Calculated properties

formula; space group; case; functional; remark; result; measured
Ni12Fe7O24; C2/m, #12; -; r2SCAN+U; -; V/N 10.1 Å3/atom; -
As3O3Br3; P-31m, #162; -; r2SCAN+D4; -; net spin moment 0.00 μB/atom; -
TiVC2; R-3m, #166; -; r2SCAN; -; net spin moment 0.00 μB/atom; -
Ca2Ni2CuSi4; Cmcm, #63; -; r2SCAN; -; heat of formation -0.56 eV atom⁻¹; -
Cs2Sr3Si8; R-3m, #166; -; r2SCAN; -; net spin moment 0.00 μB/atom; -
TlLuCo2O6; Pmc21, #26; -; r2SCAN; -; "shear elastic modulus 103 GPa; Young modulus 267 GPa"; -
Li5Fe3Si2O10; C2; -; r2SCAN+U; -; heat of formation -2.27 eV atom⁻¹; -
alpha-quartz GeO2; P3121; compare: structure; RPBE against the same structure; -; ΔE (RPBE) relative to the lower-lying structure in the trial report -83 meV atom⁻¹; -
Rb2PdI5; P4/mmm, #123; -; r2SCAN+rVV10; -; "calculated density 4.49 g/cc; formation energy with respect to competing phases 22 meV atom⁻¹; cohesive energy per atom 2.62 eV atom⁻¹; N(E_F) 0.16 per eV per atom"; -
NiMn12Cl20F6; P-3, #147; -; r2SCAN+U; -; "largest atom-resolved magnetic moment 4.26 μB; μ_0M_s 0.79 T; energy of the lowest non-ferromagnetic order relative to the ferromagnetic state -9.4 meV per magnetic atom"; -
KCuS; P4/nmm, #129; -; r2SCAN; -; net spin moment 0.00 μB/atom; -
TmNi4In; F-43m, #216; -; r2SCAN; 4f moments left out; net spin moment 0.00 μB/atom; -
LiYF4; I41/a; -; r2SCAN+rVV10; -; V/N 11.8 Å3/atom; volume = 11.93 Å³/atom (diffraction)
Rh4Bi2SbAs; Pm, #6; -; r2SCAN; -; net spin moment 0.00 μB/atom; -
Ba3Ge4Se; P-43m, #215; -; r2SCAN+rVV10; -; heat of formation -0.92 eV atom⁻¹; -
BaNb2O6; Pbam, #55; -; HSE06; -; computed direct band gap 4.63 eV; BaNb2O6 (C2221): band gap = 3.77 eV (powder, diffuse reflectance)
KNH2; P21/m, #11; gap: G0W0, wavelength: 589, thickness: 500; r2SCAN with independent particles and G0W0's gap, at long wavelengths; -; "index of refraction n(λ → ∞) at the independent-particle level 1.53; Δn(ω→0) in the IPA 0.057"; -
CsS3; P-1, #2; -; PBE; -; "calculated density 2.76 g/cc; formation energy with respect to competing phases 6 meV atom⁻¹; cohesive energy per atom 3.03 eV atom⁻¹"; density = 3.076 g/cm³ (triclinic)
Rb2CoO2; I4/mmm, #139; -; r2SCAN+rVV10; the magnetic order is undecided; "largest atom-resolved magnetic moment 2.21 μB; μ_0M_s 0.00 T; energy of the lowest non-ferromagnetic order relative to the ferromagnetic state -0.4 meV per magnetic atom"; -
Sc2Pt2Sn; P3m1; -; r2SCAN; -; net spin moment 0.00 μB/atom; -
Ba3In3Ge20; Pm-3n, #223; -; PBEsol; -; V/N 25.0 Å3/atom; -
MnPtO4; I41md, #109; element: Mn; PBEsol+U+V (U and V by linear response); -; PBEsol+U+V max. site moment 2.72 μB; -
ThPtGe; P-62m, #189; -; r2SCAN; -; heat of formation -0.97 eV atom⁻¹; -
La3Zr2N5I2; I4/mmm, #139; -; r2SCAN; -; heat of formation -1.82 eV atom⁻¹; -